Computed values

SrAl$_{2}$NbO$_{6}$ (I$\bar{4}$2m, tetragonal)
functional: DFT-r2SCAN
formation energy: -2.96 eV per atom

NiAs-type TiSb (P63/mmc), started as P63/mmc
functional: SCAN
remark: doubtful: it includes the strain energy of another functional's geometry
formation energy: -0.54 eV per atom
lab value: formation enthalpy = -127 kJ/mol (give or take 0.025, at 298 K, by direct synthesis calorimetry)

RuCoNiSi$_{6}$ (I4mm, tetragonal)
functional: RPBE
remark: doubtful: it includes the strain energy of another functional's geometry
formation energy: -0.30 eV per atom

InAl$_{2}$Sb$_{2}$As (P3m1, trigonal)
functional: DFT-PBEsol
formation energy: -0.16 eV per atom

MgCdZn$_{2}$O$_{4}$ (P$\bar{4}$2m, tetragonal)
functional: DFT-PBEsol
remark: doubtful: it includes the strain energy of another functional's geometry
formation energy: -1.64 eV per atom

CdZnIn$_{4}$O$_{8}$ (F$\bar{4}$3m, cubic)
functional: rSCAN
remark: doubtful: it includes the strain energy of another functional's geometry
formation energy: -1.72 eV per atom

SnCuPF (P4/mmm)
functional: PET-MAD-S 1.6 (machine-learned potential)
formation energy: -0.73 eV per atom

Mn$_{2}$PCl (P3m1, trigonal)
functional: DFT-PBEsol
remark: not the ground state
formation energy: -0.08 eV per atom